DFT results

θ-Al13Fe4 (space group C2/m); RPBE; mean atomic volume 14.7 Å3/atom
hexagonal Laves phase Mg2Ca; revTPSS; mean atomic volume 28.0 Å3/atom; vs observed: volume 28.62 Å³/atom (diffraction)
jeppeite (K2Ti6O13) (space group C2/m), on the r2SCAN structure; r2SCAN0; theoretical energy gap 5.55 eV; vs observed: band gap 3.5 eV (powder)
D022 TaAl3 (space group I4/mmm); PBE; E_form -0.32 eV per atom; vs observed: formation enthalpy -95.3 kJ/mol (298 K, Knudsen effusion mass spectrometry)